With r²SCAN, we obtain for CaAl₂O₄ (monocalcium aluminate) in Fd3̄m, No. 227 a volume of 10.8 Å³ per atom. Experimentally, CaAl2O4 (P21/c) has a volume of 12.76 Å³/atom (diffraction). Calculations on MgAsN in Pnma with r²SCAN yield a density of 3.88 g/cm³, an energy above competing phases of 95 meV/atom and a cohesive energy of 3.62 eV/atom. Calculations on ordered Sr₀.₅Ca₀.₅S in P4/nmm, No. 129 with r2SCAN+rVV10 yield a volume of 25.1 Å³ per atom. With r²SCAN, we obtain for Fe4 K3 S6 in Fmm2, No. 42 a largest atomic moment of 3.24 μB, a magnetisation of 0.04 T and a lead of parallel spins over the best other order of -209 meV per magnetic atom. Calculations on stannite CuZn₂InS₄ in I4̄2m, No. 121 with HSE06 yield a net magnetic moment of 0.00 μB per atom. Calculations on Y2Hf5O13 in C2 with GGA-PBE yield a density of 8.65 g/cm³, an energy above competing phases of 50 meV/atom and a cohesive energy of 7.51 eV/atom. Calculations on F6 Fe1 Rb2 in C2/m, No. 12 with r2SCAN+U yield a volume of 15.7 Å³ per atom. Calculations on Cl6 Fe1 Li1 Mn1 in C2, No. 5 with r2SCAN+U yield a largest atomic moment of 4.41 μB, a magnetisation of 0.00 T and a lead of parallel spins over the best other order of -87 meV per magnetic atom. With HSE06, we obtain for CsVF3 in P63/mmc a volume of 19.1 Å³ per atom. Calculations on CrVO₄ (chromium vanadate) in C2, No. 5 with r²SCAN yield a net magnetic moment of 0.50 μB per atom. Calculations on LiGaO₂ (lithium gallate) in Pmc2₁, No. 26 with r²SCAN yield a shear modulus of 50 GPa and a Young's modulus of 130 GPa. Calculations on K2 Mo3 Se6 W3 in P6̄, No. 174 with r2SCAN+rVV10 yield a formation energy of -0.72 eV per atom.